Crystal	Space group	Case	Functional	Result	measured
SrLiSb	Pnma, no. 62	gap: HSE06, wavelength: 589, thickness: 500	r2SCAN with independent particles and HSE06's gap, at long wavelengths	long-wave refractive index by independent particles 2.93; long-wave birefringence by independent particles 0.030	-
CuCa2O2Br2	I4/mmm, no. 139	-	r2SCAN+rVV10	volume 18.2 Å³ per atom	volume = 18.52 Å³/atom (diffraction)
AlV5C2	Immm, no. 71	-	r2SCAN	elongation of the equilibrium shape 1.1; flatness of the equilibrium shape 1.044; share of the equilibrium shape on its main form of face 25 %; mean surface energy of the equilibrium shape 2.61 J/m²; formation energy of a 5 nm particle -0.204 eV per atom; sphericity of the equilibrium shape 0.95	-
Pd2Mg5La	Immm, no. 71	-	MS2	net moment 0.00 μB per atom	-
AlZnAsSe	R3m, no. 160	Bi(Se)	the study of a defect (r2SCAN, against HSE06's band edges, with one trapped carrier's self-interaction removed)	defect's formation energy in mid-gap, under the growth that favours it 1.34 eV	-
Zn8OsGe7As12P4	P1, no. 1	-	r2SCAN	shear modulus 45 GPa; Young's modulus 113 GPa	-
(110) Al2SiTe surface	I-42d, no. 122	-	r2SCAN+rVV10	semilocal electron affinity 3.92 eV; semilocal ionisation energy 5.15 eV	-
VIr3	Pm-3m	(110) surface	r2SCAN	surface energy 3.30 J/m²	-